Simulation summary

ScZrN (space group P6̄m2, no. 187), +1.5% (112̄0) biaxial strain
functional: AM05
volume: 15.9 Å³/atom

TaWMoRh (space group P4mm, no. 99)
functional: vdW-DF3-opt2
density of states within about 0.2 eV of the Fermi level: 0.923 states/eV per atom
mean Fermi velocity: 3.431 10⁵ m/s

CuHfN₂ (space group I4₁/amd, no. 141)
functional: DFT-r2SCAN
density: 9.816 g/cm³
mean distance to the nearest neighbour: 2.128 Å
lattice constant a: 4.211 Å
lattice constant c: 10.30 Å
mean distance from the Cu site to its 6 nearest neighbours: 2.379 Å

HfIrGe₂ (space group P4/nmm, no. 129)
functional: PET-OMat-S (machine-learned potential)
elastic constant C44: 62.49 GPa
Poisson's ratio (Hill average): 0.285
longitudinal speed of sound in a polycrystal: 4.189 km/s
transverse speed of sound in a polycrystal: 2.299 km/s
elastic Debye temperature: 295.2 K

Ti₄GaSi (space group I422, no. 97)
functional: DFT-PBEsol
density of states within about 0.2 eV of the Fermi level: 0.832 states/eV per atom
shear modulus (Hill average): 81.59 GPa
Young's modulus (Hill average): 204.0 GPa
elastic constant C11: 204.5 GPa
elastic constant C12: 100.6 GPa
elastic constant C13: 88.83 GPa

NbS (space group P-6m2)
functional: DFT-PBEsol
density of states within about 0.4 eV of the Fermi level: 0.589 states/eV per atom

Na₂TeCl₄I₂ (space group I4/m, no. 87)
functional: DD-r²SCANH
calculated band gap: 1.87 eV

MgV₂S₄O₂ (space group Cm, no. 8)
functional: DFT-PBEsol
shear modulus (Hill average): 14.14 GPa
Young's modulus (Hill average): 35.66 GPa
highest zone-centre vibration of the computed cell: 784.5 cm⁻¹
Poisson's ratio (Hill average): 0.261
longitudinal speed of sound in a polycrystal: 3.922 km/s
transverse speed of sound in a polycrystal: 2.231 km/s

Ti₂Bi₅S₁₂ (space group C2/m, no. 12)
functional: DFT-PBEsol
remark: without LO-TO splitting
highest zone-center phonon frequency: 358 cm-1

Zr₄PdAu (space group I422, no. 97)
functional: BLYP
formation energy: -0.43 eV/atom

ordered AlSiAs₀.₇₅P₀.₂₅ (space group Cm, no. 8)
functional: DFT-PBEsol
remark: doubtful
static dielectric constant: 12.3

gold(I) sulfide (space group Pn3̄m, no. 224), external pressure of 1 GPa
functional: rMS-RPBEl
volume: 24.3 Å³/atom
observed: Au2S (Pn-3m) at ambient pressure: volume = 21.09 Å³/atom (diffraction)

BaBiBS₄ (space group C2/m, no. 12)
functional: DFT-PBEsol
formation energy: -0.98 eV/atom

MgMoN₂ (space group P6₃/mmc, no. 194), under uniaxial strain of -1% in the [0001] direction
functional: DFT-HSE06
calculated smallest direct gap: 2.350 eV

ZnInGaS₃Te (space group P1, no. 1)
functional: SOGGA
mean electronic relative permittivity: 7.072
long-wavelength refractive index (mean over directions): 2.659

SrBi₂O₄ (space group C2/m, no. 12), under uniaxial strain of -1% in the [001] direction
functional: r²SCAN+D3(BJ)
longest distance from Bi to its first shell of neighbours: 2.278 Å
mean transverse strain: 0.158 %